DFT results

EAM (force field) run on FeNi7 (Cmmm) (remark: without LO-TO splitting) finished: highest optical phonon frequency at Γ = 318 cm-1
EAM (force field) run on Ti3Mo5 (C2/m, no. 12) (remark: without LO-TO splitting) finished: highest optical phonon frequency at Γ = 309 cm-1
DFT (PBEsol) run on KMgLuH6 (P3m1, no. 156) (remark: without LO-TO splitting) finished: highest optical phonon frequency at Γ = 1379 cm-1
PET-MAD-S 1.6 (machine-learned potential) run on CrB-type NiB, -0.75% [001] uniaxial strain (remark: without LO-TO splitting) finished: highest optical phonon frequency at Γ = 743 cm-1
DFT (PBE) run on ScGaO3 (Cm, no. 8), in the InGaO3 lattice (remark: without LO-TO splitting) finished: highest optical phonon frequency at Γ = 666 cm-1
DFT (PBE) run on L10 NiZn (P4/mmm), +3% biaxial strain in the (001) plane, other dimensions held (remark: without LO-TO splitting) finished: highest optical phonon frequency at Γ = 217 cm-1
DFT-LDA run on CdCl2-type NiCl2 (R-3m), -1% biaxial strain in the (0001) plane (remark: without LO-TO splitting) finished: highest optical phonon frequency at Γ = 282 cm-1
MACE-MPA-0 (machine-learned potential) run on Fe3Ag2Co3Ga2 (P4mm, no. 99) (remark: without LO-TO splitting) finished: highest optical phonon frequency at Γ = 236 cm-1
PET-OMat-S (machine-learned potential) run on La2V2O7 (Fd-3m, no. 227) (remark: without LO-TO splitting) finished: highest optical phonon frequency at Γ = 671 cm-1
MACE-MPA-0 (machine-learned potential) run on AgCu3Co2Bi2 (R3m, no. 160) (remark: without LO-TO splitting) finished: highest optical phonon frequency at Γ = 228 cm-1
rev-vdW-DF2 run on BN (P-6m2, no. 187), +2% equibiaxial strain in (0001) (remark: without LO-TO splitting) finished: highest optical phonon frequency at Γ = 1238 cm-1 [experiment: unstrained BN (hexagonal, AA' stacking, P63/mmc): highest zone-centre phonon = 1367 cm⁻¹ (infrared spectroscopy)]
r2SCAN meta-GGA run on D019 YAl3, (0001) in-plane biaxial strain of -3.6%, no out-of-plane cell relaxation (remark: without LO-TO splitting) finished: highest optical phonon frequency at Γ = 348 cm-1
PET-OMAD-S+D3(BJ) (machine-learned potential) run on AuSbAsBr (R3m) (remark: without LO-TO splitting) finished: highest optical phonon frequency at Γ = 306 cm-1
MACE-MPA-0 (machine-learned potential) run on GaTa (Cmmm, no. 65) (remark: without LO-TO splitting) finished: highest optical phonon frequency at Γ = 196 cm-1
MACE-MPA-0 (machine-learned potential) run on AuAgSb3 (C2, no. 5) (remark: without LO-TO splitting) finished: highest optical phonon frequency at Γ = 130 cm-1
CHGNet 0.3.0 (machine-learned potential) run on ZnAg3 (Pm-3m, no. 221) (remark: without LO-TO splitting) finished: highest optical phonon frequency at Γ = 156 cm-1
PET-OMat-S (machine-learned potential) run on BaMn2HfO6 (R3, no. 146) (remark: without LO-TO splitting) finished: highest optical phonon frequency at Γ = 593 cm-1
DFT (PBEsol) run on Ba2PCl (R-3m), +1.6% uniaxial strain along [11-20], other dimensions held (remark: without LO-TO splitting) finished: highest optical phonon frequency at Γ = 218 cm-1
SevenNet-l3i5 (machine-learned potential) run on MnCoS (F-43m, no. 216) (remark: without LO-TO splitting) finished: highest optical phonon frequency at Γ = 243 cm-1
SevenNet-l3i5 (machine-learned potential) run on CuPt-ordered Ga2PAs (R3m) (remark: without LO-TO splitting) finished: highest optical phonon frequency at Γ = 326 cm-1
PET-OMAD-S (machine-learned potential) run on ZrTa3Si4 (Pmm2, no. 25) (remark: without LO-TO splitting) finished: highest optical phonon frequency at Γ = 417 cm-1
DFT (PBEsol) run on ordered Mg0.5Zn0.5O (R3m, no. 160) (remark: without LO-TO splitting) finished: highest optical phonon frequency at Γ = 542 cm-1
DFT (PBE) run on ordered Ge0.75Si0.25 (R3m, no. 160), -1.2% equibiaxial strain in (11-20) (remark: without LO-TO splitting) finished: highest optical phonon frequency at Γ = 393 cm-1
SevenNet-l3i5 (machine-learned potential) run on rock-salt InN (Fm-3m) (remark: without LO-TO splitting) finished: highest optical phonon frequency at Γ = 263 cm-1 [experiment: InN (F-43m): highest zone-centre phonon = 457 cm⁻¹ (film, Raman scattering)]